Simulation summary

DFT-r2SCAN gives B2 TaRu [Pm-3m, No. 221] a volume of 15.8 Å³ per atom. Experiment gives it a volume of 16.19 Å³/atom (diffraction).

DFT-r2SCAN predicts that a (110)-oriented orthorhombic K3NbSe2Te2 surface [Fmm2, No. 42] (film thickness 8.1 Å) has an electron affinity of 3.58 eV.

DFT-PBEsol predicts that cesium sodium iron chloride double perovskite [Fm-3m, No. 225] has a volume of 27.0 Å³ per atom. In the lab, it shows a volume of 27.64 Å³/atom (300 K, diffraction).

HISS predicts that a (110) film of CaScAu4 (about 10 Å thick, with Ag for the outermost Au) has a density of states within about 0.2 eV of the Fermi level of 0.441 states/eV per atom.

r2SCAN+D3(BJ) predicts that a sheet of MoReS3Te [Pm] (2 layers) (remark: doubtful: the cells may differ in a second way, such as a distortion that only some of them made, so their differences needn't come from the stated change) has a density of states within about 0.2 eV of the Fermi level of 0.552 states/eV per atom.

DFT-r2SCAN gives Si_Al in cubic Zn7Al [Fm-3m, No. 225] (1-in-4 replacement) a lattice constant a of 7.754 Å, a mean distance from the doped site to its 12 nearest neighbours of 2.733 Å and a change in volume per atom of -0.315 %.

DFT-r2SCAN gives MnNiF6 [R-3] a formation energy of -2.54 eV per atom.

DFT-r2SCAN predicts that a neutral Pd vacancy (site 1 of 3) in Ba2MgPd4Sb3 [P-4m2] (40-atom cell) has a mean outward shift of the defect site's first shell of neighbours of 0.051 Å and a largest shift of a host atom of 0.085 Å.

M06-SX predicts that a neutral Sb-on-As antisite (next to 3 Ga and 1 In) in InGa3As3Sb [Pm] (32-atom cell) has a calculated gap between filled and empty levels of 0.103 eV.

DFT-r2SCAN gives a neutral O interstitial in SnPt3SSe7 [P3m1] (48-atom cell) a density of states within about 0.4 eV of the Fermi level of 0.114 states/eV per atom.

r2SCAN+SOC predicts that the (101) surface of Hf2Ti4In2C [I4/mmm] (9.8 Å film) has a calculated band gap of 0.00 eV.

rVV10 gives a (110)-oriented tetragonal Mg2Rh surface [I4/mmm, No. 139] (film thickness 11.2 Å) (remark: doubtful: it includes the strain energy of another functional's geometry) a surface energy of 1.42 J/m².

HSEsol predicts that a (10-10)-oriented hexagonal Mg3Pt2PdGa3 surface [P-62m, No. 189] (film thickness 12.0 Å) has a work function of 4.04 eV.

HSEsol predicts that a (001)-oriented monoclinic Rh5NiIn6 surface [P2/m, No. 10] (film thickness 20.5 Å) has a work function of 4.73 eV.

DFT-PBEsol gives V_Rb× (6-fold site) in cubic Rb3CrH6 [Fm-3m, No. 225] (cell size N_atoms = 40) a calculated widest gap near the Fermi level of 1.998 eV and a calculated gap between filled and empty levels of 0.000 eV.

optB88-vdW predicts that a (100)-oriented tetragonal PtNi3 surface [I4/mmm, No. 139] (film thickness 7.2 Å) has a magnetic moment of 0.60 μB per atom.